First-principles data

| Crystal | Space group | System | Theory | Remark | Result | experiment |
|---|---|---|---|---|---|---|
| Zr2NbSiO8 | Cmmm | - | GGA-PBE | - | formation energy -2.9 eV per atom | - |
| YInSi2O7 | C2 | - | rSCAN | - | calculated band gap 4.4 eV | - |
| InAlSb2 | Cm | +1.5% isotropic strain within the (010) plane | HSE06@PBE | - | calculated band gap 0.9 eV | - |
| AgAlZr2O6 | P4/mmm | - | GGA-PBE | doubtful: the average over energy may be far from the value at the Fermi level itself, and can even change the other way | density of states within about 0.2 eV of the Fermi level 0.158 states/eV per atom | - |
| LaPdGa6 | P4/mmm | -3.6% isotropic strain within the (110) plane | PET-OMAD-S (machine-learned potential) | - | volume 18 Å³ per atom | - |
| GeBiSbTe4 | - | two-dimensional crystal | WC | doubtful | electron affinity 5.0 eV | - |
| W2Mo2SeTe7 | Pm | +4.5% [010]/[001] shear strain | rVV10 | - | density of states within about 0.4 eV of the Fermi level 0.320 states/eV per atom; energy relative to the unstrained cell 3.279 meV/atom; shear stress 0.835 GPa | - |
| Pb2GeSi5 | Cm | - | GGA-PBEsol | doubtful | density of states within about 0.2 eV of the Fermi level 0.102 states/eV per atom | - |
| GaIn3PAs3 | Amm2 | - | GGA-PBE | - | volume 27 Å³ per atom | - |
| NaCl-type tin monosulfide | - | - | MACE-MPA-0 (machine-learned potential) | - | shear modulus (Hill average) 21.04 GPa; Young's modulus (Hill average) 56.29 GPa; elastic constant C11 117.5 GPa; elastic constant C12 28.09 GPa; elastic constant C44 12.01 GPa; Poisson's ratio (Hill average) 0.338 | SnS (Pnma): shear modulus = 23.1 GPa (at room temperature, from the speeds of sound, on a sintered polycrystal), Young's modulus = 39.6 GPa (ultrasonic pulse echo), Poisson's ratio = 0.251 (polycrystal, 97% dense, ultrasonic longitudinal and transverse speeds) |
| hcp palladium | P6_3/mmc | - | LDA | - | density of states within about 0.2 eV of the Fermi level 2.253 states/eV per atom; mean Fermi velocity 2.578 10⁵ m/s | - |
| Tl2Ga2SeTe3 | Fmm2 | - | GGA-PBE | doubtful: the gap is so narrow that the bands may be inverted | mean electron effective mass 0.14 electron masses | - |
| InAlO3 | P63/mmc | - | r²SCAN+rVV10 | - | hole mass (harmonic mean over directions) 1.473 m_e | - |
| HfZr3O8 | Pm | - | GGA-PBEsol | - | lattice constant a 5.378 Å; lattice constant b 3.411 Å; lattice constant c 7.635 Å; density 6.878 g/cm³; mean distance to the nearest neighbour 2.083 Å; β of the conventional cell 90.21 ° | - |
| CuPt-ordered In2PAs | - | +1% isotropic strain within the (0001) plane | GGA-PBEsol | - | volume 27 Å³ per atom | - |
| antifluorite Mg2Sn | Fm-3m | - | r²SCAN | - | melting point 1139 K; Poisson's ratio (Hill average) 0.189; longitudinal speed of sound in a polycrystal 5.147 km/s; transverse speed of sound in a polycrystal 3.187 km/s; elastic Debye temperature 354.9 K | melting point = 795 °C, Debye temperature = 240 K (300 K) |
| Al2Ge4O11 | P-1 | - | r²SCAN+D3(BJ) | - | longest distance from O to its first shell of neighbours 1.941 Å | - |
| GaAlO3 | R3c | 2.5 GPa | GGA-PBEsol | - | calculated smallest direct gap 4.099 eV | GaAlO3 (alloy, R-3c): band gap = 6.45 eV (film, XPS energy-loss onset) |
| HfO2 | P42/nmc | - | GW (G0W0 from PBE) | - | calculated smallest direct gap 6.448 eV | HfO2 (phase not stated): smallest direct gap = 5.9 eV |
| MnFeCo6 | P4/mmm | 3 GPa | GGA-PBEsol | - | change in volume -2.701 % | - |
| InGaSe2 | - | two-dimensional crystal, +1.2% equibiaxial in-plane strain | GGA-PBEsol | doubtful | electron affinity 4.6 eV | - |
| CsSnClI2 | P4/mmm | 1 GPa | GGA-PBE | - | volume 43 Å³ per atom | - |
| Ni2PtPd | P4/mmm | - | MACE-MPA-0 (machine-learned potential) | - | shear modulus (Hill average) 80.38 GPa; Young's modulus (Hill average) 212.6 GPa; elastic constant C11 305.2 GPa; elastic constant C12 120.5 GPa; elastic constant C13 171.7 GPa; elastic constant C33 258.1 GPa | - |
| MoP | P63/mmc | - | SevenNet-0 (machine-learned potential) | - | formation energy -0.7 eV per atom | - |
| CoFe | Cmmm | under uniaxial strain of +1% in the [001] direction | MEAM (force field) | - | volume 11 Å³ per atom | unstrained CoFe (Pm-3m): volume = 11.66 Å³/atom (diffraction) |
| Pb2HfTiO6 | P4/mmm | - | LDA | doubtful: it includes the strain energy of another functional's geometry | formation energy -2.8 eV per atom | - |
| Pd3Au5 | I4/mmm | - | LDA | - | density of states within about 0.2 eV of the Fermi level 0.457 states/eV per atom | - |
| trigonal tellurium | - | +1.6% isotropic strain within the (0001) plane | r²SCAN+D3(BJ)-ATM | - | calculated smallest direct gap 0.558 eV | unstrained Te (P3121): band gap = 0.32 eV (300 K, direct) |
| ZrHfO4 | P21/c | -1.5% uniaxial strain along [001] | PBE0@PBE | - | calculated band gap 6.5 eV | - |
| WMoSSe3 | P3m1 | - | PBE0@PBE | - | calculated band gap 1.6 eV | - |
| InGa3Te2Se2 | P3m1 | - | PET-OMat-S+D3(BJ) (machine-learned potential) | - | lowest optical phonon at the zone centre (negative if imaginary) 20.20 cm⁻¹ | - |
| SiWO5 | I4mm | - | GGA-PBEsol | - | lattice constant a 4.924 Å; lattice constant c 8.560 Å; density 4.671 g/cm³; mean distance to the nearest neighbour 1.723 Å; longest distance from Si to its first shell of neighbours 1.717 Å | - |